Calculated properties

With HSE06, we obtain for Sc₂RhAu (space group #123) an elastic stiffness constant C33 of 157.3 GPa, an elastic stiffness constant C44 of 56.56 GPa, a ν_VRH of 0.330, a polycrystalline longitudinal elastic wave velocity vl of 4.623 km/s, a shear sound speed (polycrystalline) of 2.330 km/s and a ΘD (elastic) of 296.6 K.
With HSE06, we obtain for FeSi-type RuSi (space group P213) (+1.5% biaxial strain in the (001) plane) a calculated smallest valence-to-conduction band gap at the same k-point of 0.880 eV, an E(ε) − E(0) of 6.095 meV per atom and a mean in-plane stress σ∥ (positive = tensile) of 5.120 GPa. Measurements on unstrained RuSi (P213) find a band gap of 0.26 eV (electrical transport).
With HISS, we obtain for WF₃ (space group #12) (+2.4% biaxial strain in (001), no Poisson relaxation) a calculated smallest valence-to-conduction band gap at the same k-point of 1.314 eV.
With HSE06, we obtain for Li2CdSnTe3Se (space group Cm) an avg. distance from Te to its 4 NNs of 2.775 Å and an avg. distance from Se to its 4 NNs of 2.583 Å.
Calculations on NiCu₄Sn (space group #216) with MS1 yield a mean atomic volume of 12.8 Å³/atom.
Calculations on CsRbLi4I6 (space group C2/m) with r2SCAN yield an average distance from the I site to its first coordination shell of 2.946 Å.
Calculations on MgCdZn2Te4 (space group P-42m) with WC yield a formation energy from the elements of -0.49 eV atom⁻¹.
With PBEsol, we obtain for Hg6ZnS2Se5 (space group R3m) (+2.25% shear strain between [0001] and [1-100]) a lowest optical phonon frequency at Γ (imaginary shown as negative) of 14.14 1/cm.
With r2SCAN, we obtain for Cu₆SnSb (space group #225) a formation energy from the elements of 0.10 eV atom⁻¹.
With optB86b-vdW, we obtain for AuSCl (space group #2) a formation energy from the elements of -0.28 eV atom⁻¹.
With PBEsol, we obtain for LaCuAuGe₂ (space group #119) a calculated bandgap energy of 0.00 eV.
With MGGAC, we obtain for CoPdGe4 (space group R-3m) (-2% biaxial strain in the (0001) plane) a density of electronic states g(E) within roughly 0.2 eV on either side of the Fermi level of 0.280 states/eV per atom.
With r2SCAN, we obtain for AgCu₆Si (space group #187) a mean atomic volume of 12.3 Å³/atom.
With rVV10, we obtain for Pb₃Zn₂Se₅ (space group #160) (biaxially strained by +2% in the (0001) plane) a lowest optical phonon frequency at Γ (imaginary shown as negative) of 18.28 1/cm.
Calculations on MnFe2Co3 (space group P4/mmm) (-1.2% biaxial strain in the (110) plane) with HISS yield a density of electronic states g(E) within roughly 0.2 eV on either side of the Fermi level of 0.185 states/eV per atom, a DOS spin polarization near EF of 3.11 %, a largest atomic spin magnetic moment of 3.821 Bohr magnetons, an E(ε) − E(0) of 3.373 meV per atom and a mean in-plane stress σ∥ (positive = tensile) of -4.225 GPa.
Calculations on SnSi₅ (space group #156) with PBEsol yield a B0 of 79 GPa.
With r2SCAN, we obtain for BaSr₃Au₄Sb₄ (space group #12) a lowest optical phonon frequency at Γ (imaginary shown as negative) of 42.27 1/cm.
Calculations on Y3AlC (space group Pm-3m) with r2SCAN yield a lattice parameter a of 4.887 Å, a ρ_calc of 4.349 g/cm³, a mean nearest-neighbour distance of 2.646 Å and an avg. distance from Y to its 2 NNs of 2.444 Å. Experiment gives Y3AlC (Pm-3m) a = 4.878 Å (cubic antiperovskite).
Calculations on YSeF (space group #62) with HSE06 (remark: doubtful: it includes the strain energy of another functional's geometry) yield a formation energy from the elements of -3.12 eV atom⁻¹.
With HSE06, we obtain for Ca2Pt2CoNiP4 (space group C222) a calculated bandgap energy of 0.00 eV.
With MACE-MPA-0 (machine-learned potential), we obtain for ZrCoGe₂ (space group #129) a mean atomic volume of 16.2 Å³/atom.
With PBEsol, we obtain for BaSr₂CdTe₄ (space group #65) a mean atomic volume of 35.2 Å³/atom.
Calculations on SrPdSb (space group P-6m2) (+3% uniaxial strain along [1-100]) with PBEsol (remark: without LO-TO splitting) yield a highest optical phonon frequency at Γ of 189 1/cm.
With r2SCAN, we obtain for ordered BaS₀.₅Te₀.₅ (space group #123) a lowest optical phonon frequency at Γ (imaginary shown as negative) of 42.93 1/cm.
With PBEsol, we obtain for ordered Zr₂Se₀.₂₅S₀.₇₅ (space group #44) a formation energy from the elements of -1.10 eV atom⁻¹.
With HSE06, we obtain for BaScPdCd (space group #160) (remark: without LO-TO splitting) a highest optical phonon frequency at Γ of 213 1/cm.
With PBEsol, we obtain for Hf₂SnAs₃ (space group #115) a mean atomic volume of 19.6 Å³/atom.
With PET-OMat-S (machine-learned potential), we obtain for CdHgZn₂Te₂Se₂ (space group #8) a VRH shear modulus G of 17.67 GPa, a VRH Young's modulus of 46.48 GPa, a Γ-point frequency of the computational cell's topmost phonon branch of 193.8 1/cm, a mixing enthalpy with respect to Cm CdHgZn₂Te₄ and Cm CdHgZn₂Se₄ of 9.317 meV per atom, a ν_VRH of 0.315 and a polycrystalline longitudinal elastic wave velocity vl of 3.317 km/s.
Calculations on zircon-type HfSiO₄ (biaxially strained by +2% in the (001) plane) with LDA yield an E(ε) − E(0) of 10.67 meV per atom and a mean in-plane stress σ∥ (positive = tensile) of 8.171 GPa.
With r2SCAN+rVV10, we obtain for NaSnBr₃ (space group #36) (+1.5% biaxial strain in (010), no Poisson relaxation) an E(ε) − E(0) of 1.536 meV per atom and a mean in-plane stress σ∥ (positive = tensile) of 0.500 GPa.
Calculations on Cd₂SnSiAs₄ (space group #82) with r2SCAN yield a mean atomic volume of 26.1 Å³/atom.
Calculations on SrRu₂SiAs (space group #107) with rev-vdW-DF2 yield a density of electronic states g(E) within roughly 0.4 eV on either side of the Fermi level of 0.491 states/eV per atom.